Calculated properties

Calculations on NiGe (P2_13) with r²SCAN (remark: without LO-TO splitting) yield a highest optical phonon frequency at Γ of 244 1/cm.

With optPBE-vdW, we obtain for L12 TiPd3 a lowest zone-centre optic mode frequency (negative when imaginary) of 129.9 1/cm.

With SCAN+rVV10, we obtain for Ba2RuRhGe2 (P-4m2) (+0.5% uniaxial strain along [100]) a N(E) within ~0.2 eV of EF of 0.551 states/eV per atom, a strain-induced change in total energy of 0.107 meV atom⁻¹ and a uniaxial stress (+ tensile, − compressive) of 0.569 GPa.

Calculations on Al2O3 (P6_3/mmc) (under 4 GPa) with rSCAN yield an atomic volume of 8.8 Å³ per atom. In the lab, Al2O3 (R-3c) at ambient pressure shows a volume of 8.48 Å³/atom (diffraction).

With SevenNet-l3i5 (machine-learned potential), we obtain for CaMnSi2O6 (R-3) (-3% uniaxial strain along [11-20], other dimensions held) (remark: without LO-TO splitting) a highest optical phonon frequency at Γ of 1073 1/cm.

Calculations on Ba6Se3Te2S (C2/m) with GGA-PBEsol yield a polycrystalline longitudinal elastic wave velocity vl of 3.604 km/s, a polycrystalline transverse sound velocity of 2.046 km/s and a θD from elastic constants of 203.6 K.

Calculations on Cs2SI3ClBr2 (Fmm2) with r²SCAN yield a mean nearest-neighbour distance of I of 2.729 Å.

With LDA, we obtain for CdZn3S3Te (P3m1) an E_form of -0.60 eV/atom.

With r²SCAN, we obtain for Ga7P3As2Sb2 (R3m) (+3.6% shear strain between [11-20] and [0001]) a lowest zone-centre optic mode frequency (negative when imaginary) of 32.82 1/cm.

With HSE06, we obtain for GeNb2GaSb2 (P-4m2) a N(E) within ~0.4 eV of EF of 0.307 states/eV per atom and a Γ-point frequency of the computational cell's topmost phonon branch of 260.5 1/cm.

Calculations on HfNi5 (Cmmm) with GGA-PBEsol yield an atomic volume of 11.8 Å³ per atom.

Calculations on Cu3InAl2 (P4/mmm) with HSE06 yield a N(E) within ~0.2 eV of EF of 0.224 states/eV per atom.

With HSE06, we obtain for LiZnAsO4 (I-4) (remark: doubtful: two programs disagree under PBEsol) a ⟨d⟩ from the As site to its 4 NNs of 1.686 Å.

With PET-OMat-S (machine-learned potential), we obtain for Zn2As2O7 (C2/m) (constrained to the Mn2As2O7 lattice) a lowest zone-centre optic mode frequency (negative when imaginary) of -87.97 1/cm.

With HSE06+BSE, we obtain for K2NaPO4 (I-4) a binding energy Eb of the lowest-energy direct exciton of 1.172 eV and a n at 589 nm including e–h interaction of 1.647.

With SevenNet-l3i5 (machine-learned potential), we obtain for HfV2N (P4/nmm) an E_form of -0.80 eV/atom.

With r²SCAN, we obtain for Mg2Si (P-62m) a cell length a of 7.031 Å, a lattice constant c of 4.069 Å, a crystallographic density Dx of 2.193 g/cm3 and a mean nearest-neighbour (NN) spacing of 2.729 Å. In the lab, Mg2Si (Fm-3m) shows a density of 1.94 g/cm³ (300 K).

With HSE06, we obtain for BaIn2AgZn (I4mm) a calculated band gap of 0.00 eV.

Calculations on TiNi2In (Fm-3m) with LDA (remark: without LO-TO splitting) yield a highest optical phonon frequency at Γ of 227 1/cm.

Calculations on As2TeSeCl2 (P-1) with rVV10 yield a directionally averaged hole effective mass (harmonic mean) of 0.617 mₑ, an isotropic shear modulus μ (Hill approximation) of 10.02 GPa, a Hill-averaged Young's modulus of 26.83 GPa, a Γ-point frequency of the computational cell's topmost phonon branch of 240.2 1/cm and a VRH Poisson's ratio of 0.338.

Calculations on Hf2TiRu3Fe3Pb3 (Imm2) with GGA-PBEsol yield a N(E) within ~0.4 eV of EF of 0.469 states/eV per atom, an isotropic shear modulus μ (Hill approximation) of 89.39 GPa, a Hill-averaged Young's modulus of 232.6 GPa, a VRH Poisson's ratio of 0.301, a polycrystalline longitudinal elastic wave velocity vl of 4.865 km/s and a polycrystalline transverse sound velocity of 2.597 km/s.

Calculations on ZrPtS3Se (Cm) with r2SCAN+rVV10 yield an atomic volume of 21.9 Å³ per atom.

Calculations on AuPS2 (Pm) ((100) in-plane biaxial strain of +1%) with PET-MAD-S 1.6+D3(BJ) (machine-learned potential) yield a lowest zone-centre optic mode frequency (negative when imaginary) of 93.32 1/cm.

Calculations on NbPt (Pmma) (+0.8% uniaxial strain along [001]) with r2SCAN+D3(BJ) yield a N(E) within ~0.2 eV of EF of 0.814 states/eV per atom, an average electron speed at the Fermi level of 4.266 10⁵ m/s, a strain-induced change in total energy of 1.082 meV atom⁻¹ and a uniaxial stress (+ tensile, − compressive) of 2.658 GPa.

Calculations on Al2In2NP3 (Cm) with r²SCAN yield an atomic volume of 20.0 Å³ per atom.

Calculations on BaPtSO6 (P312) with RPA@r2SCAN yield an E_form of -1.39 eV/atom.

Calculations on LiLa2C3O9F (P-6m2) with r²SCAN yield an atomic volume of 11.8 Å³ per atom.

Calculations on Ba6Sr2MgCa3 (Imm2) (uniaxial [100] strain of +1.5%) with GAM yield a lowest zone-centre optic mode frequency (negative when imaginary) of 20.30 1/cm.

Calculations on CaCdHf2O6 (Imm2) with DD-PBE0 yield a calculated band gap of 4.98 eV.

Calculations on Cu2TeBr6 (R-3) with HSE06+D3(BJ) yield an E_form of -0.55 eV/atom.

With LAK, we obtain for Fe3MoAl2 (P3m1) a N(E) within ~0.4 eV of EF of 0.554 states/eV per atom, a spin polarisation near the Fermi level of 17.93 % and a maximum local spin moment of 2.762 μ_B.

Calculations on NaBaAgSnSe4 (I-4) with optB88-vdW yield a calculated band gap of 0.73 eV.